Computed values

| Formula | Space group | Theory | Remark | Top optical phonon [cm-1] | lab value |
|---|---|---|---|---|---|
| Mg3Be4STe6 | R3m, no. 160 | MACE-MPA-0 (machine-learned potential) | without LO-TO splitting | 504 | - |
| Al5GaAs5Se | P1 | PET-OMat-S (machine-learned potential) | without LO-TO splitting | 290 | - |
| NbV5C2As2 | Amm2, no. 38 | PET-OMat-S (machine-learned potential) | without LO-TO splitting | 735 | - |
| InAsS4 | I-4, no. 82 | HISS+SOC | without LO-TO splitting | 445 | - |
| Ta2Nb4As3P3 | Cm, no. 8 | PET-OMAD-S (machine-learned potential) | without LO-TO splitting | 395 | - |
| Sc-Ir-Co-Au compound Sc4IrCoAu2 | R-3m, no. 166 | MACE-MPA-0 (machine-learned potential) | without LO-TO splitting | 216 | - |
| PbCuSbTe3 | P2_1/m, no. 11 | MACE-MPA-0 (machine-learned potential) | without LO-TO splitting | 208 | - |
| Y3Lu3Ta2O14 | C2 | MACE-MPA-0 (machine-learned potential) | without LO-TO splitting | 871 | - |
| Sc5Hf3O8 | R-3m | DFT-PBEsol | without LO-TO splitting | 450 | - |
| HfNbCSb | P-3m1, no. 164 | PET-OMAD-S (machine-learned potential) | without LO-TO splitting | 585 | - |
| CS2 | Pnma, no. 62 | rVV10 | without LO-TO splitting | 1499 | CS2 (Cmce): highest zone-centre phonon 1530 cm⁻¹ (ATR infrared) |
| Nb4Ge4BiSb3 | I4mm | PET-OMat-S (machine-learned potential) | without LO-TO splitting | 243 | - |
| GeSn8C | R3m, no. 160 | PET-OMAD-S (machine-learned potential) | without LO-TO splitting | 503 | - |
| Pt-Ni-Ag-Al compound PtNi6AgAl8 | Cmmm, no. 65 | PET-OMat-S (machine-learned potential) | without LO-TO splitting | 353 | - |
| Fe-Pt compound FePt8 | I4/mmm, no. 139 | EAM (force field) | without LO-TO splitting | 192 | - |
| Ti-W-Cu compound Ti3WCu3 | R3m, no. 160 | EAM (force field) | without LO-TO splitting | 272 | - |
| V2Mn4GeSi | P4/mmm, no. 123 | PET-OMat-S (machine-learned potential) | without LO-TO splitting | 345 | - |
| C2H7N3O2 | P-1, no. 2 | rVV10 | without LO-TO splitting | 3166 | - |
| W-Fe-Ni compound WFe2Ni | P4/mmm, no. 123 | DFT (LDA) | doubtful; without LO-TO splitting | 291 | - |
| molybdenum vanadium nitride Mo2VN | P6_3/mmc, no. 194 | SevenNet-0 (machine-learned potential) | without LO-TO splitting | 515 | - |
| indium aluminum gallium phosphide In6AlGaP8 | Amm2, no. 38 | MACE-MPA-0 (machine-learned potential) | without LO-TO splitting | 395 | - |
| Ag2HgSiOTe3 | Cm | MACE-MPA-0+D3(BJ) (machine-learned potential) | without LO-TO splitting | 836 | - |
| Sr4N2HCl | R-3m, no. 166 | PET-OMAD-S (machine-learned potential) | without LO-TO splitting | 775 | - |
| AlZr4In5 | P4/mmm | PET-OMAD-S (machine-learned potential) | without LO-TO splitting | 314 | - |